DFT results

According to r2SCAN+rVV10, B2NAs (space group P-4m2) (+0.8% uniaxial strain along [001]) has an E(ε) − E(0) of 0.755 meV per atom and a uniaxial normal stress (compression negative) of 3.380 GPa.
At the r2SCAN+rVV10 level, Zr4NiCo (space group I422) shows a mean density of states in a window of roughly ±0.2 eV centred on EF of 1.118 states/eV per atom.
According to DFT-PBEsol, RhCu2In (space group P4/mmm) (+1.2% uniaxial strain along [001]) (remark: without LO-TO splitting) has an ω_max(Γ) of 231 cm^-1.
According to hybrid DFT (HSE06), Cs2NaInH6 (space group Fm-3m) (at 1.5 GPa) has a calculated bandgap of 2.31 eV.
According to PET-OMAD-S (machine-learned potential), MgPtZnIn (space group F-43m) (remark: doubtful: the cell is unstable against strain in DFT) has an elastic constant C11 of 89.62 GPa, an elastic constant C12 of 103.7 GPa and an elastic constant C44 of 52.08 GPa.
At the r2SCAN+rVV10 level, IrAl4 (space group R-3m) shows a cell volume per atom of 15.2 A^3/atom.
At the DFT-PBEsol level, PtCuAl6 (space group P4/mmm) shows a cell volume per atom of 14.8 A^3/atom.
According to DFT-PBEsol, RbLiTiF6 (space group P312) (remark: without LO-TO splitting) has an ω_max(Γ) of 598 cm^-1.
According to DFT (r2SCAN), CaPtSn (space group P4/nmm) has a volumetric mass density of 8.007 g/cc, a nearest-neighbor distance averaged over all atoms of 2.856 Å, a unit-cell parameter a of 4.630 Å, a unit cell dimension c of 6.846 Å and an average nearest-neighbor distance at the 4-coordinate Pt site of 2.731 Å.
According to HLE16, AlBN2 (space group Pm) (+1.5% biaxial strain in the (100) plane) has a calculated bandgap of 2.37 eV.
According to BEEF-vdW, CaIn2Ge2 (space group C2/m) has a mean density of states in a window of roughly ±0.4 eV centred on EF of 0.190 states/eV per atom.
According to DFT (LDA), Mo3N2 (space group R-3c) has a mean density of states in a window of roughly ±0.2 eV centred on EF of 0.577 states/eV per atom.
According to DFT (r2SCAN), TaNb2Sb3 (space group Imm2) (at 6 GPa) has a maximum distance from Sb to its first-shell neighbors of 2.776 Å and a change in cell volume of -3.976 %.
At the hybrid DFT (HSE06) level, MgCdGe2P3As (space group P1) shows an E_f of -0.27 eV atom⁻¹.
At the DFT (r2SCAN) level, SrAg5 (space group P6/mmm) shows a unit-cell parameter a of 5.689 Å, a unit cell dimension c of 4.627 Å, a volumetric mass density of 8.028 g/cc, a nearest-neighbor distance averaged over all atoms of 2.912 Å, a minimum distance from Ag to its nearest neighbors of 2.837 Å and a maximum distance from Ag to its first-shell neighbors of 2.844 Å. Experimentally, it has a = 5.67, c = 4.62 Å (hexagonal, x-ray diffraction) and a density of 8.16 g/cm³ (hexagonal).
At the HSE06+D3(BJ) level, As4Se3SCl4 (space group Cm) shows an E_f of -0.39 eV atom⁻¹.
According to vdW-DF, Al2S3 (space group P3m1) has a cell volume per atom of 21.1 A^3/atom.
At the DFT (LDA) level, Ti2Zr3WC3 (space group P3m1) shows a cell volume per atom of 14.4 A^3/atom.
At the WC level, Al2STe2 (space group Imm2) shows a calculated bandgap of 2.34 eV.
According to vdW-DF3-opt1, V8MoWAl2 (space group I4/mmm) has an E_f of -0.11 eV atom⁻¹.
According to rVV10, InSbS3 (space group Pmn21) (on the lattice of BiSbS3) (remark: doubtful: a control may not isolate what it is meant to, or may not be quite as described) has a calculated lowest direct bandgap of 0.662 eV.
At the rVV10 level, Hg2SbI2 (space group P-1) shows an E_f of -0.39 eV atom⁻¹.
According to GW (G0W0 from HSE06), scheelite-type CaMoO4 (space group I41/a) has a calculated lowest direct bandgap of 5.902 eV. Experiment gives it a band gap of 4.76 eV (single crystal, optical absorption edge).
At the DFT (r2SCAN) level, NbZr2C (space group Cmcm) (+1% biaxial strain in the (010) plane) shows a mean density of states in a window of roughly ±0.2 eV centred on EF of 0.830 states/eV per atom, an E(ε) − E(0) of 2.963 meV per atom and a ⟨σ∥⟩ (tension positive) of 2.767 GPa.